Simulation summary

perovskite SnCdO$_3$ | r2SCAN | calculated band-gap energy 1.56 eV; vs lab value: band gap = 3.0 eV (powder)
PdCo$_5$ in R32, rhombohedral, -1% uniaxial strain parallel to [1-100] | SevenNet-0 (machine-learned potential) | mean atomic volume 11.8 Å³ per atom
CuSnO3 in R-3 | PBEsol (remark: doubtful: it includes the strain energy of another functional's geometry) | formation energy per atom -0.99 eV per atom
CuPbO2 in P4mm | rev-vdW-DF2 | average v$_F$ 4.690 10⁵ m/s
ZrTi5N6 in C2/m | PET-OMat-S (machine-learned potential) | formation energy per atom -1.76 eV per atom
NbTaC$_2$ in P-6m2, hexagonal | PBE | mean atomic volume 13.2 Å³ per atom
Cu2NiPbS4 in I-4 | PBEsol | lattice parameter a 5.416 Å | lattice parameter c 10.42 Å | crystal density 5.663 g/cm^3 | average nearest-neighbour interatomic distance 2.252 Å | min. S–1NN distance 2.171 Å | longest S bond length in the first coordination shell 2.266 Å
rock-salt LiCl | PBE0@PBE | calculated lowest direct band-gap energy E$_{dir}$ 8.663 eV; vs lab value: band gap = 9.5 eV (approximate, exciton absorption not clearly separated, optical absorption)